First-principles data

[r²SCAN] Re2Os2Pt (R-3m): average volume per atom = 14.5 Å^3/atom
[r²SCAN] GeNiPt (P4/nmm): average volume per atom = 13.6 Å^3/atom
[GGA-PBE] Li4Pt3 (P6/mmm): average volume per atom = 15.8 Å^3/atom
[r2SCAN+rVV10] KTa3SnSb4 (P6/mmm): average volume per atom = 28.7 Å^3/atom
[r2SCAN+rVV10] BLa3Sn (Pm-3m): average volume per atom = 29.8 Å^3/atom
[r2SCAN+rVV10] Rb3S4Ta (P-421c): average volume per atom = 31.9 Å^3/atom
[r²SCAN] BaCuRaSi (Pmmn): average volume per atom = 32.0 Å^3/atom
[r2SCAN+rVV10] LaBO3 (R-3c): average volume per atom = 13.9 Å^3/atom; vs experiment: LaBO3 (Pnma): volume 12.52 Å³/atom (diffraction)
[r²SCAN] zinc blende SZn (F-43m): average volume per atom = 19.6 Å^3/atom; vs experiment: volume 20.51 Å³/atom (diffraction)
[r²SCAN] hexagonal Laves phase Mn2Co3Ge (P63/mmc): average volume per atom = 12.8 Å^3/atom
[r²SCAN] HInO5Se (Cc): average volume per atom = 13.3 Å^3/atom
[HSE06+D3] BrClTi (P-3m1), non-spin-polarized: average volume per atom = 19.6 Å^3/atom
[r2SCAN+rVV10] CsHf3Te2 (P4/mmm): average volume per atom = 26.9 Å^3/atom
[r²SCAN] LuFe2SiC (Cmcm), no spin: average volume per atom = 12.4 Å^3/atom
[r²SCAN] CuRh3Sn2 (C2/m): average volume per atom = 15.4 Å^3/atom
[r²SCAN] Pt2SnY (P63/mmc): average volume per atom = 20.2 Å^3/atom
[r²SCAN] CdMg2Pt (Fm-3m): average volume per atom = 17.5 Å^3/atom
[HSE06+D3] PbSb2O6 (P-31m): average volume per atom = 14.3 Å^3/atom; vs experiment: volume 14.49 Å³/atom (diffraction)
[HSE] Ba2BiInO6 (R-3): average volume per atom = 15.0 Å^3/atom
[GGA-PBE] Al3GaThU (R3m): average volume per atom = 20.5 Å^3/atom
[r²SCAN] Cu2GdLiP2 (P-3m1): average volume per atom = 15.1 Å^3/atom
[r²SCAN] LaZrTa5W3 (P4/nmm): average volume per atom = 19.5 Å^3/atom
[r²SCAN] AgLiO (I4/mmm): average volume per atom = 13.2 Å^3/atom
[r2SCAN+rVV10] Th(NH2)N (P21): average volume per atom = 11.1 Å^3/atom
[GGA-PBE] CsPtSn4 (I4/mcm): average volume per atom = 33.4 Å^3/atom
[r2SCAN+rVV10] CuI3O2Y2 (P21/m): average volume per atom = 24.8 Å^3/atom
[r²SCAN] La2PdZn (Fm-3m): average volume per atom = 25.6 Å^3/atom
[r²SCAN] BaNd2O5Pd (P4/mbm): average volume per atom = 15.0 Å^3/atom; vs experiment: volume 14.88 Å³/atom (diffraction)
[r²SCAN] S7Y3 (Im-3m): average volume per atom = 21.0 Å^3/atom
[r²SCAN] Cu2O4SiZn (C2/m): average volume per atom = 10.3 Å^3/atom
[r²SCAN] BaMg4Si3 (P4/mmm): average volume per atom = 22.8 Å^3/atom; vs experiment: volume 22.90 Å³/atom (293 K, diffraction)
[r²SCAN] GeOsPr (P4/nmm): average volume per atom = 21.7 Å^3/atom